Calculated properties

- Ge₃As₄ (P6₃/m): DFT (r2SCAN) volume per atom 26.9 Å^3/atom
- HfSSe (P3m1), +2% biaxial strain in the (0001) plane, other dimensions held: GW (G0W0 from PBE) computed energy band gap 1.62 eV
- PbSb₂Te₄ (R3̄m), +1.5% biaxial strain in the (0001) plane: r2SCAN+rVV10 volume per atom 33.8 Å^3/atom
- HfGeSi₄N₈ (Pm), -1.2% biaxial strain in the (001) plane: DFT (PBE) CBM effective mass 1.38 m0
- cubic scandium nitride: optB88-vdW (remark: without LO-TO splitting) ω_max(Γ) 283 cm⁻¹; vs observed: ScN (Fm-3m): highest zone-centre phonon 340.7 cm⁻¹ (film, spectroscopic ellipsometry)
- Co₃Ni₃Cd₂C₂ (P4mm): DFT (PBE) DOS near EF (about ±0.2 eV) 0.748 states/eV per atom, spin polarization near the Fermi level 7.39 %, maximum local spin moment 0.224 μB, energy per atom referenced to the Pmmm atomic arrangement 5.085 meV/atom
- NiAs-type beryllium telluride (P6₃/mmc): PET-MAD-S 1.6 (machine-learned potential) energy relative to zinc blende 558.0 meV/atom
- SnSbCl (P3m1), at 4 GPa: r2SCAN+D3(BJ) (remark: doubtful) DOS near EF (about ±0.2 eV) 0.175 states/eV per atom
- CrFeNi₂ (P4mm): DFT (PBE) net spin moment 0.69 μB/atom
- Zr₂SSe₃, isolated sheet: hybrid DFT (HSE06) ionisation energy 6.09 eV
- PbSiC₂ (Pmm2), at 1.5 GPa: rev-vdW-DF2 cell parameter a 2.676 angstrom, lattice parameter b 3.125 angstrom, unit-cell parameter c 7.339 angstrom, mass density 7.014 g cm⁻³, mean distance to the closest neighbouring atom 1.898 angstrom, shortest C nearest-neighbour distance 1.504 angstrom
- Nb₂Mo₃ (I4/mmm): PET-MAD-S 1.6 (machine-learned potential) (remark: without LO-TO splitting) ω_max(Γ) 230 cm⁻¹
- SnSi₄C₅ (P3m1), -3% uniaxial strain along [1-100]: DFT (PBE) strain energy per atom 12.98 meV/atom, uniaxial normal stress (compression negative) -11.75 GPa
- 2H-gallium arsenide: PBE0 computed energy band gap 1.34 eV; vs observed: GaAs (phase not stated): band gap 1.4 eV (direct, absorption edge)
- CaZrO₃ (calcium zirconate) (P3m1), +1% biaxial strain in the (0001) plane: rigid-ion Morse (force field) (remark: without LO-TO splitting) ω_max(Γ) 720 cm⁻¹
- SnSe (tin selenide), isolated sheet: rSCAN (remark: doubtful) EA 3.22 eV
- Ge₄SSe₂Te (Pm), +0.5% uniaxial strain along [010]: DFT (LDA) (remark: doubtful) CBM effective mass 0.21 m0
- AuGaSeTe (P4/mmm): PBE+D4 enthalpy of formation -0.18 eV/atom
- CsGeClI2 (Pmmm): DFT (PBEsol) enthalpy of formation -1.11 eV/atom
- rock-salt BaS (Fm-3m), +1% biaxial strain in the (001) plane: DFT (PBEsol) εs 15.0; vs observed: unstrained BaS (Fm-3m): static permittivity 11.3
- TaCoAs (Pnma): DFT (PBE) maximum local spin moment 0.000 μB
- cubic rubidium tin iodide: B3LYP computed direct band gap 1.478 eV
- GeSiCSn (P3m1): SCAN (remark: doubtful: it includes the strain energy of another functional's geometry) enthalpy of formation 0.47 eV/atom
- In₄SbAs₃ (P4̄3m): MACE-MPA-0 (machine-learned potential) lowest zone-centre optic mode frequency (negative when imaginary) 47.81 cm⁻¹
- PbSb2O6-type CaSb2O6 (P-31m): DFT (PBEsol) volume per atom 13.4 Å^3/atom; vs observed: volume 13.27 Å³/atom (294 K, diffraction)
- AlSe (aluminum monoselenide) (C2/m): HSE06@PBE computed direct band gap 2.812 eV
- TaRuCoAl (P4mm): DFT (PBE) volume per atom 14.0 Å^3/atom
- InPS₄ (I4̄), +1.5% uniaxial strain along [001]: AM05 computed energy band gap 2.37 eV; vs observed: unstrained InPS4 (I-4): band gap 3.44 eV
- IrNi7Si8 (Cm), at 4 GPa: PW91 DOS near EF (about ±0.4 eV) 0.278 states/eV per atom
- La₂ScNb (Pmm2): vdW-DF-cx DOS near EF (about ±0.2 eV) 1.392 states/eV per atom
- LaScMn₂O₆ (P3̄m1): MACE-MPA-0 (machine-learned potential) volume per atom 13.1 Å^3/atom
- TaMo3S8 (Imm2): PBE+D3(BJ) enthalpy of formation -1.04 eV/atom